{"formula": "TaRuIrAl", "sg": "No. 47", "xc": "HSEsol", "computed band gap [eV]": 0.00}
{"formula": "Y2AsTe", "sg": "No. 166", "case": "on the lattice of Y2PTe", "xc": "DFT-LDA", "computed band gap [eV]": 0.00}
{"formula": "Co2Pt2IrAl", "sg": "No. 99", "xc": "r²SCAN", "computed band gap [eV]": 0.00}
{"formula": "high-temperature tetragonal niobium oxyphosphate", "case": "-0.8% biaxial strain in the (100) plane", "xc": "DD-RSH-CAM", "computed band gap [eV]": 6.77}
{"formula": "3R-NbS2", "sg": "R3m", "case": "+2.25% shear strain between [11-20] and [1-100]", "observed": "unstrained NbS2 (P63/mmc): band gap = 0 eV (a metal, no gap)", "xc": "HSE06+D3(BJ)", "computed band gap [eV]": 0.00}
{"formula": "LaYTa2O8", "sg": "No. 3", "xc": "DFT-LDA", "computed band gap [eV]": 3.88}
{"formula": "Sr2Pd2Ag", "sg": "No. 12", "xc": "HSE", "computed band gap [eV]": 0.00}
{"formula": "Hg2Be3S2Te3", "sg": "No. 44", "xc": "HSE", "computed band gap [eV]": 0.83}
{"formula": "V6B3C", "sg": "No. 38", "xc": "r²SCAN", "computed band gap [eV]": 0.00}
{"formula": "ordered Ba0.5Ca0.5Te", "sg": "No. 166", "xc": "HSE", "computed band gap [eV]": 2.21}
{"formula": "Mn5Si", "sg": "No. 65", "case": "at 4 GPa", "xc": "AM05", "computed band gap [eV]": 0.00}
{"formula": "Sr2YAgSe4", "sg": "No. 10", "case": "at 8 GPa", "xc": "DFT-LDA", "computed band gap [eV]": 0.31}